[PBEsol] Ru2Ni2Cu (C2/m), -2.4% biaxial strain in the (100) plane: calculated energy gap = 0.0 eV
[PBE] Zn2EuGe2 (I4/mmm, No. 139): calculated energy gap = 0.0 eV
[rSCAN] K2BiAsSnS6 (P3, No. 143): calculated energy gap = 1.4 eV
[WC] PbBaH6 (R-3m, No. 166) (remark: doubtful: it includes the strain energy of another functional's geometry): enthalpy of formation = 0.1 eV/atom
[r2SCAN] Cd6SSe5 (R3, No. 146): stiffness matrix element C33 = 83.17 GPa, stiffness matrix element C44 = 13.16 GPa, Poisson's ratio (Voigt–Reuss–Hill average) = 0.368, speed of sound (longitudinal, polycrystalline) = 3.676 km/s, polycrystalline transverse sound velocity = 1.677 km/s, Debye temperature from elastic constants = 184.8 K
[PBEsol] naquite (iron monosilicide): Hill shear modulus = 152.6 GPa, Young's modulus E in the Hill approximation = 377.9 GPa, stiffness matrix element C11 = 422.9 GPa, stiffness matrix element C12 = 149.1 GPa, stiffness matrix element C44 = 164.1 GPa, Poisson's ratio (Voigt–Reuss–Hill average) = 0.238 [experimental value: shear modulus = 116.5 GPa (ultrasonic interferometry with synchrotron X-rays), Young's modulus = 310 GPa, C11 = 316.7 GPa (single crystal, 300 K), C12 = 112.9 GPa (single crystal, 292.8 K, ultrasonic pulse-echo), C44 = 125.2 GPa (single crystal, 300 K)]
[MACE-MPA-0+D3(BJ) (machine-learned potential)] PbTiO2Se (P4/mmm), on the lattice of PbTiO2S: frequency of the lowest Γ-point optical mode (negative values denote imaginary frequencies) = -232.0 1/cm
[MACE-MPA-0 (machine-learned potential)] In3P2Sb (I-4m2, No. 119): stiffness matrix element C44 = 30.07 GPa, Poisson's ratio (Voigt–Reuss–Hill average) = 0.323, theoretical Vickers hardness (Hv, empirical model) = 3.396 GPa, speed of sound (longitudinal, polycrystalline) = 4.168 km/s, polycrystalline transverse sound velocity = 2.133 km/s, Debye temperature from elastic constants = 230.1 K
[PET-MAD-S 1.6 (machine-learned potential)] B2NP (R3m, No. 160), -1% biaxial strain parallel to (0001): volume = 9 Å³/atom
[revPBE+D3(BJ)] In5GaSbBi5 (Pmm2, No. 25): electronic DOS in a window of about ±0.4 eV centered on the Fermi energy = 0.345 states/eV per atom
[PBE] Ga3CuLa (I-4m2, No. 119): electronic DOS in a window of about ±0.2 eV centered on the Fermi energy = 0.272 states/eV per atom
[PBE] GaLi2 (P-62m, No. 189), with the lattice vectors of Ag2Ga: density of states at the Fermi energy = 0.397 states/eV per atom
[PBEsol] NbTiBa2S6 (P-3m1, No. 164), under uniaxial strain of -2.4% in the [1-100] direction (remark: doubtful): electronic DOS in a window of about ±0.2 eV centered on the Fermi energy = 0.114 states/eV per atom
[revPBE] WNbGe2Si2 (Cm, No. 8), +1% biaxial strain parallel to (001): electronic DOS in a window of about ±0.2 eV centered on the Fermi energy = 0.266 states/eV per atom
[PBE+U] CoDyRbO3 (C2/m, No. 12) (remark: 4f levels left out): calculated Eg sampled on the k-grid (possibly larger than the full-zone gap, set to 0 when less than 0.1 eV) = 0.82 eV
[PBEsol] Sr3O2S (P-3m1, No. 164): effective mass of electrons = 0.46 m₀